Formula; Symmetry; System; Theory; Remark; Result; measured
EuCuO2; R-3m; -; r2SCAN meta-GGA; the magnetic order is undecided; net magnetic moment μ 1.5 Bohr magnetons per atom; -
Si doped with Ga at 1×10¹⁷ cm⁻³ under +0.3% strain; -; -; VASP (PBEsol); the next with an even envelope; spacing to the next energy level 20.0 meV; -
ThSe; Fm-3m; -; r2SCAN+rVV10; -; net magnetic moment μ 0.0 Bohr magnetons per atom; -
CaGa2Ni4; P4_2/mnm; -; r2SCAN meta-GGA; -; enthalpy of formation -0.3 eV/atom; -
InPa3; I4/mmm; -; r2SCAN+rVV10; -; net magnetic moment μ 0.0 Bohr magnetons per atom; -
ClF5Te; P1; -; r2SCAN+rVV10; -; "hole effective mass in the heaviest direction 40.34 m₀; vertical energy spacing from the valence band edge to the next band below 0.14 eV; minimum interband spacing to the next-higher band over near-edge electron states 4.95 eV; minimum VB1–VB2 splitting over states near the VBM 0.01 eV"; -
Li2S3Sn; C2/c; -; DD-RSH-CAM with spin-orbit coupling; -; theoretical bandgap difference (lowest direct − fundamental, DD-RSH-CAM) 0.03 eV; -
BCLuRe2; Cmcm; -; DFT-LDA; -; "density ρ 15.02 g/cm^3; electronic density of states at the Fermi level N(E_F) 0.32 per eV per atom"; -
Ga3InSb4 at −1.2% strain; -; -; VASP (HSE06, coarse mesh); -; "bimolecular recombination coefficient B 0.845 10⁻¹⁰ cm³/s; log10 of the direct Auger recombination coefficient for electrons -28.20 cm⁶/s; log10 of the direct hhe Auger coefficient -27.17 cm⁶/s; energy offset of the lowest satellite valley (X or L) 0.287 eV"; -
NaO3W(110) surface; Pm-3m; -; r2SCAN meta-GGA; -; work function φ 3.9 eV; -
10 µm of 4H-GaN, doped to 7e15 cm⁻³; -; -; DFT (PBEsol); -; ΔE_f relative to the binaries 3.4 meV/atom; -
HfPaTc2; Fm-3m; -; r2SCAN+rVV10; -; enthalpy of formation -0.4 eV/atom; -
B19 TiAu; Pmma; -; r2SCAN+rVV10; -; atomic volume 17 Å³ per atom; TiAu (Pm-3m): volume = 17.23 Å³/atom (diffraction)
LiMgHfPd; P4/nmm; (001) surface; RPBE; -; "E_a(N2(g) dissociative adsorption, RPBE) 1.12 eV; activation barrier E_a for N2(ads) dissociation calculated with the RPBE functional 1.57 eV; RPBE transition-state energy for N2 dissociation 1.12 eV; non-dissociative N2 adsorption energy with the RPBE functional -0.45 eV"; -
GaAs: GaAs with 2 N and 1 O added, and 1 As removed, in charge state +1, structure 6ebc56; -; -; our DFT code (PBEsol); -; E − E_start 1.48 eV; -
B-type NiSi2 contact to 3 × 10²⁰ cm⁻³ doped Si with 1/3 monolayer of P in atomic plane 0; -; -; DFT (PBEsol); -; ideal work of adhesion 2.58 J/m2; -
Ge_(1−x)Si_x (x = 5%) doped with 10^20.11 cm⁻³ Al and grown at 550 °C; -; -; VASP (PBEsol); an upper limit; log₁₀ of the charge carried by compensating defects in e per cm³ 12; -
CeRe4Zr; P6_3mc; -; DFT (PBE); -; atomic volume 18 Å³ per atom; -
Cd primary knock-on atom in AlAs; -; -; PBEsol with the dimer method; -; energy barrier for return 0.279 eV; -
CaP2Rh2(103) surface; I4/mmm; -; r2SCAN meta-GGA; -; surface energy σ 0.8 J/m2; -
AuSnTh(10-13) surface; P6_3mc; -; r2SCAN+rVV10; -; surface energy σ 1.2 J/m2; -
La2Os; I4/mmm; -; DFT (PBE); -; "density ρ 10.35 g/cm^3; E_coh per atom 5.53 eV/atom; electronic density of states at the Fermi level N(E_F) 0.86 per eV per atom"; -
BLiO12Si5; C222_1; -; r2SCAN meta-GGA; -; theoretical direct gap E_g^dir 5.38 eV; -
GaAs, doped with 10^20.4 cm⁻³ Zn, grown at 700 °C with anion share 1; -; -; VASP (PBEsol with hybrid band edges); in holes, at the solubility limit; log₁₀(doping limit/cm⁻³) 19.65; -